Calculated properties

Formula, Theory, Smallest direct gap in vertex-corrected quasiparticle self-consistent GW [eV], Vertex-corrected QSGW band gap [eV], measured
wurtzite LiCl, QSGW with the vertex, 9.66, 9.66, "LiCl (NaCl structure, Fm-3m): band gap 9.4 eV, band gap 9.5 eV (approximate value)"
wurtzite LiBr, QSGW with the vertex, 8.24, 8.24, "LiBr (Fm-3m): band gap 7.6 eV; LiBr (NaCl structure, Fm-3m): band gap 7.6 eV"